Computed values

MACE-MPA-0 (machine-learned potential) predicts that SnBi2PbO6 (space group R3) (+1% biaxial strain in the (10-10) plane) has a volume of 17 A^3/atom.

GGA-PBE predicts that L11 CoPt (space group R-3m) has a volume of 14 A^3/atom. Experiment gives CoPt (P4/mmm) a volume of 13.34 Å³/atom (diffraction).

GGA-PBE predicts that Pb4Te3S (space group Cmmm) has a volume of 31 A^3/atom.

CHGNet 0.3.0 (machine-learned potential) gives TaBiPb2O6 (space group P4/mmm) (at 6 GPa) a volume of 15 A^3/atom.